Simulation summary

KCuH2 (C2/m), +3% uniaxial strain along [001] / PET-MAD-S 1.6+D3(BJ) (machine-learned potential) / atomic volume: 15.5 Å³ per atom
BaMgTiSe$_{4}$ (No. 125) / r²SCAN+SOC / atomic volume: 31.6 Å³ per atom
BaCu$_{2}$As$_{2}$ (No. 129) / AM05 / atomic volume: 19.2 Å³ per atom
Ba2TiSnO6 (Fm-3m) / mBEEF / atomic volume: 13.5 Å³ per atom
Pd4PtAg4 (I4/mmm) / AM05 / atomic volume: 15.4 Å³ per atom
Ti$_{2}$Rh (No. 139) / SCAN / atomic volume: 15.1 Å³ per atom
Y$_{10}$PN (No. 10), biaxially strained by +3% in the (001) plane / r²SCAN+SOC / atomic volume: 30.6 Å³ per atom
BaSr$_{2}$La$_{3}$N$_{3}$O$_{3}$ (No. 8) / r2SCAN / atomic volume: 18.8 Å³ per atom
Sr$_{2}$FeO$_{2}$F$_{2}$ (No. 139) / HSE06 / atomic volume: 14.9 Å³ per atom
Ba$_{2}$Cu$_{2}$In (No. 71) / PBEsol / atomic volume: 26.6 Å³ per atom
LiGaSe$_{2}$ (LGSe) (No. 122) / N12 / atomic volume: 23.1 Å³ per atom [lab value: LiGaSe2 (Pna21): volume 22.98 Å³/atom (diffraction)]
ZrNbSe$_{2}$Te$_{2}$ (No. 10) / LDA / atomic volume: 23.6 Å³ per atom
Li$_{2}$BaBiP (No. 107) / PET-MAD-S 1.6 (machine-learned potential) / atomic volume: 24.4 Å³ per atom
InGa$_{4}$P$_{5}$ (No. 119) / r²SCAN+SOC / atomic volume: 21.3 Å³ per atom
Li$_{2}$RbPS$_{4}$ (No. 121) / r²SCAN+SOC / atomic volume: 22.6 Å³ per atom
MgCd$_{2}$HgS$_{4}$ (No. 156) / LDA / atomic volume: 23.5 Å³ per atom
Cu$_{2}$OSe (No. 122) / HSE06 / atomic volume: 15.2 Å³ per atom
MgSc2Sn (P4/mmm) / LAK / atomic volume: 22.9 Å³ per atom
Na$_{4}$KI$_{5}$ (No. 71) / HSE06 / atomic volume: 36.5 Å³ per atom
In$_{3}$Ga$_{2}$As$_{5}$ (No. 119) / PET-OMAD-S (machine-learned potential) / atomic volume: 26.0 Å³ per atom
MgAl$_{2}$Se$_{4}$ (No. 82) / LDA / atomic volume: 24.2 Å³ per atom
Ba$_{2}$Hf$_{3}$S$_{8}$ (No. 12) / LDA / atomic volume: 25.6 Å³ per atom
NaIrS$_{2}$ (No. 166) / r2SCAN / atomic volume: 17.8 Å³ per atom
HfTiSn$_{2}$C$_{4}$ (No. 156), biaxially strained by -2% in the (11$\bar{2}$0) plane / PET-OMAD-S (machine-learned potential) / atomic volume: 14.8 Å³ per atom
WRuAg$_{2}$ (No. 119) / HSE06 / atomic volume: 15.4 Å³ per atom
Rb$_{2}$SnH$_{6}$ (No. 164) / PBEsol / atomic volume: 15.3 Å³ per atom
InAlSb$_{2}$ (No. 156) / r²SCAN+rVV10 / atomic volume: 31.9 Å³ per atom
Zr$_{2}$Ti$_{2}$SnSb (No. 107) / WC / atomic volume: 20.4 Å³ per atom
Cu2ZnGeTe4 (I-42m), -0.75% uniaxial strain along [100] / PBEsol / atomic volume: 26.5 Å³ per atom
HfAg$_{5}$ (No. 123), biaxially strained by +2% in the (001) plane / PBEsol / atomic volume: 17.5 Å³ per atom
orthorhombic SmNi2P2 (Fmmm, #69), (001) plane strained biaxially by +1% / PBEsol / atomic volume: 14.2 Å³ per atom
CsNa$_{4}$CuO$_{2}$Se (No. 123) / r2SCAN / atomic volume: 23.5 Å³ per atom